First-principles data

| Crystal | Symmetry | Case | experiment | Method | Remark | Result |
|---|---|---|---|---|---|---|
| Sr2CuO2Cl2 | I4/mmm | - | a = 3.972, c = 15.613 Å (K2NiF4-type body-centred tetragonal, 300 K, neutron diffraction) | RPBE | it relaxed far from the starting structure | lattice parameter a 3.998 Å; c-axis lattice parameter 19.758 Å |
| Zn2In2S5 | R3m, rhombohedral | - | - | BEEF-vdW | - | formation energy per atom -0.6 eV per atom |
| cubic perovskite thallium manganese trichloride | - | - | - | PBE0 | in its own antiferromagnetic order | magnetic moment per atom 0.0 Bohr magnetons per atom |
| chalcopyrite-type zinc tin diphosphide | - | r2SCAN-optimized structure | band gap 1.45 eV (chalcopyrite, 300 K, direct, undoped) | HSE06, changed by as much as spin-orbit coupling changes the semilocal one | - | calculated band gap 1.7 eV |
| olivine lithium nickel phosphate | - | - | optical gap 5.1 eV (powder, main absorption edge in diffuse reflectance) | PBEsol | - | calculated minimum direct energy gap 1.32 eV |
| γ′-Ni3Al | Pm-3m | - | shear modulus 77 GPa (γ', polycrystalline average), Young's modulus 203.1 GPa (L1_2), Poisson's ratio 0.305 (polycrystal, 298 K), C11 223 GPa (single crystal, 300 K), C12 147.9 GPa (single crystal, 300 K) | HSE06+D3 | - | shear modulus of a randomly oriented polycrystal 104 GPa; orientation-averaged Young's modulus 266 GPa; isotropic transverse contraction ratio 0.283; elastic stiffness constant C11 274 GPa; elastic stiffness constant C12 170 GPa; elastic stiffness constant C13 170 GPa |
| A15 Nb3Au | - | - | - | SCAN | - | magnetic moment per atom 0.2 Bohr magnetons per atom |
| orthorhombic heptachromium tricarbide | - | - | formation enthalpy -149.2 kJ/mol (298 K, adiabatic oxygen combustion calorimetry) | PBEsol | - | formation energy per atom -0.2 eV per atom |
| B19 MoPt | - | - | a = 4.475, b = 2.729, c = 4.914 Å (on the paper's own axes) | PBE | - | lattice parameter a 4.502 Å; lattice constant b 2.750 Å; c-axis lattice parameter 4.970 Å |
| Be (beryllium) | P63/mmc, hexagonal | - | - | r2SCAN | without LO-TO splitting | highest-frequency Γ mode without LO–TO splitting 710 cm⁻¹ |
| half-Heusler LuPtBi | - | - | - | HSE06 | - | formation energy per atom -1.2 eV per atom |
| Li2WO3(TeO3) | P21/c, monoclinic | - | - | HSE06 | - | lattice parameter a 5.374 Å; lattice constant b 13.056 Å; lattice parameter β 124.88 deg |
| monazite neodymium(III) phosphate | - | - | b = 6.956 Å (powder X-ray diffraction, on the paper's own axes) | PBE | - | lattice parameter a 6.455 Å; lattice constant b 7.053 Å; c-axis lattice parameter 8.209 Å; lattice parameter β 125.76 deg |
| 1T-titanium(IV) selenide | - | - | volume 21.80 Å³/atom (diffraction) | revPBE | it relaxed far from the starting structure | V/N 34 Å^3/atom |
| Cs2In2(Te4O10)(TeO3)2 | P-1, triclinic | - | - | optB88-vdW | - | formation energy per atom -1.4 eV per atom |
| USi3 (uranium trisilicide) | Pm-3m, cubic | - | - | PBE+D3 | - | site-resolved spin magnetic moment of U 0.00 μB |
| clathrate-I Ba4Au3Ge20 | - | - | Debye temperature 251 K (type-I clathrate, diffraction, powder XRD ADPs) | PBEsol | - | vL 3.82 km s⁻¹; transverse elastic wave velocity 1.94 km s⁻¹; θD 227 K |
| aragonite CaCO3 | Pnma | - | formation enthalpy -1207.1 kJ/mol (aragonite) | r2SCAN0 | - | formation energy per atom -2.5 eV per atom |
| LaTe3 (lanthanum tritelluride) | Cmcm, orthorhombic | - | a = 4.404, c = 4.421 Å (single crystal, synchrotron X-ray diffraction, on the paper's own axes) | HSEsol | - | lattice parameter a 4.388 Å; lattice constant b 26.309 Å; c-axis lattice parameter 4.361 Å |
| wulfenite (PbMoO4) | I41/a | - | - | B3LYP | the highest of several in any direction | LO phonon frequency at Γ 900 cm⁻¹ |
| braunite (Mn7SiO12) | - | - | - | PBEsol | in the listed cell's axes, as a mean over any domains of the calculated Fdd2 structure | elastic stiffness constant C11 252 GPa; elastic stiffness constant C12 134 GPa; elastic stiffness constant C13 137 GPa; elastic stiffness constant C33 297 GPa; elastic stiffness constant C44 80.5 GPa; elastic stiffness constant C66 62.5 GPa |
| rocksalt silver monobromide | - | - | longitudinal speed of sound 2.9 km/s, Debye temperature 150 K | MS2 | - | vL 2.94 km s⁻¹; transverse elastic wave velocity 1.17 km s⁻¹; θD 135 K |
| scheelite-type europium(II) tungstate | - | - | - | revPBE | - | V/N 15 Å^3/atom |
| Ti3SiC2 | P63/mmc | - | volume 11.96 Å³/atom (diffraction) | LDA | - | V/N 11 Å^3/atom |
| β-carborundum | - | - | a = 4.36 Å (3C, 300 K) | revPBE | - | lattice parameter a 4.396 Å |
| orthoferrite YbFO | Pnma, orthorhombic | - | a = 5.557, b = 7.57, c = 5.231 Å (powder XRD, on the paper's own axes) | r2SCAN+rVV10 | - | lattice parameter a 5.552 Å; lattice constant b 7.506 Å; c-axis lattice parameter 5.202 Å |
| fluorite calcium difluoride | - | - | C44 33.8 GPa (fluorite, single crystal, 295.5 K, adiabatic), C66 33.8 GPa (fluorite, single crystal) | optB88-vdW | - | elastic stiffness constant C33 165 GPa; elastic stiffness constant C44 32.3 GPa; elastic stiffness constant C66 32.3 GPa |
| MnGeO3 (manganese metagermanate) | Pbca, orthorhombic | - | ordered moment 4.04 μB (orthopyroxene (enstatite type), for Mn, 4.2 K, second Mn sublattice, neutron diffraction) | BEEF-vdW | - | site-resolved spin magnetic moment of Mn 4.14 μB |
| P2Se5 (diphosphorus pentaselenide) | P21/c, monoclinic | - | - | B3LYP | it relaxed far from the starting structure | formation energy per atom -0.1 eV per atom |
| NaCl-type barium monoselenide | - | - | - | revTPSS | - | elastic stiffness constant C33 87.6 GPa; elastic stiffness constant C44 15.4 GPa; elastic stiffness constant C66 15.4 GPa |
| K2O2 (dipotassium peroxide) | Cmce, orthorhombic | - | a = 6.736, b = 7.001, c = 6.479 Å (diffraction, on the paper's own axes) | HSE06+D3 | - | lattice parameter a 6.630 Å; lattice constant b 6.858 Å; c-axis lattice parameter 6.344 Å |
| WOCl4 (tungsten tetrachloride oxide) | I4, tetragonal | - | - | PBE+D3 | D3 may have made this false; the highest of several in any direction | LO phonon frequency at Γ 885 cm⁻¹ |